zinc-blende GaAs (F-43m), Ga on As's site next to a vacancy of As by HSE06 (remark: Ga_As–v_As(-3) can rearrange into a lower defect; Ga_As–v_As can rearrange into a lower defect) → metastable (3-/2-) thermodynamic transition level above the valence band edge 1.02 eV, metastable (3-/2-) thermodynamic transition level below the conduction band edge 0.32 eV
(001) Ti3P-type La3Ge surface, terminated by LaGe over La by r2SCAN → work function 3.16 eV
(0001) hexagonal In2ZnS4 surface (No. 164), terminated by S over In, from the bulk band edges by r2SCAN+rVV10 → E_vac − E_CBM 4.42 eV
CdBiS2Br (No. 12), tin substituting for bismuth (Sn(Bi)) by r2SCAN with HSE06 band edges (remark: further charges may be stable) → no-phonon line energy for electron trapping by the defect in charge state 0 1.53 eV, relaxation energy E_rel (electron capture, initial charge 0) 0.62 eV, mean phonon energy of the q → q − 1 electron-capture transition with q = 0 24 meV, Huang–Rhys factor (lower bound) for electron capture in the 0 charge state 25.5, classical ΔE_b for nonradiative electron capture at charge 0 0.33 eV, luminescence peak if a centre of charge 0 captures an electron radiatively 0.91 eV
Ru5Al4Ge (P4/mmm), (101) surface, ending in half a plane of RuGe over RuAl by r2SCAN → outward displacement of the outermost Ge atoms relative to the slab centre -0.18 Å, outward displacement of the outermost Ru atoms relative to the slab centre -0.20 Å
Sr2Si2Se5 (P21/c), Sr vacancy, site 4e at 0.02 0.16 0.47, in the growth that favours it most by r2SCAN+rVV10 with HSE06 band edges (remark: further charges may be stable) → defect formation energy at mid-gap 0.78 eV
(103) Ge2SeS surface (No. 11), terminated by Se over S, from the bulk band edges by HSE06 → E_vac − E_VBM 5.62 eV [measured: Ge2SeS (alloy, Pnma): ionisation energy 5.6 eV (XPS)]
Ba2BiInS5 (Cmc21), Bi on Ba's site, site 4a at 0 0.11 0, in the growth that favours it most by r2SCAN+rVV10 with HSE06 band edges → formation energy E_f of the defect with charge +1 for a Fermi level at the top of the valence band -0.84 eV, formation energy E_f of the defect with charge 0 for a Fermi level at the top of the valence band 1.07 eV, formation energy E_f of the defect with charge -1 for a Fermi level at the top of the valence band 3.67 eV